Calculated properties

Within RS-DDH, YScInN<sub>3</sub> (yttrium scandium indium nitride) [Imm2] ((001) plane strained biaxially by -0.5%) is found to have a calculated band gap of 2.01 eV.

the Zr-Pd-Cu compound ZrPdCu<sub>4</sub> [F-43m] was studied in EAM (force field), where its longitudinal speed of sound in a polycrystal equals 4.880 km/s, its transverse speed of sound in a polycrystal equals 2.417 km/s and its elastic Debye temperature equals 340.1 K.

Within PBEsol, In<sub>2</sub>Rb<sub>2</sub>SiGe<sub>3</sub>O<sub>12</sub> [P1] (at the lattice parameters of K<sub>2</sub>In<sub>2</sub>SiGe<sub>3</sub>O<sub>12</sub>) is found to have a calculated smallest direct gap of 2.821 eV.

Within HSE06, GeSn<sub>4</sub>C [Cm] is found to have a lowest optical phonon at the zone centre (negative if imaginary) of 39.13 cm⁻¹.

Within PBEsol, Ag<sub>2</sub>SeI<sub>4</sub> [I4/m] is found to have a lowest optical phonon at the zone centre (negative if imaginary) of 34.46 cm⁻¹, a mean electronic relative permittivity of 7.723 and a long-wavelength refractive index (mean over directions) of 2.779.

RhAlBr6 [C2] was studied in mBEEF (remark: doubtful), where its mean electron mass equals 3.27 m_e.

As measured, ZnO (P63mc) has a volume of 11.80 Å³/atom (diffraction). Within PBEsol+D3(BJ), ZnO [F-43m] is found to have a volume of 11.6 Å³/atom.

AlB<sub>3</sub>As<sub>2</sub>P<sub>2</sub> [Fmm2] was studied in PBEsol, where its bulk modulus equals 127 GPa.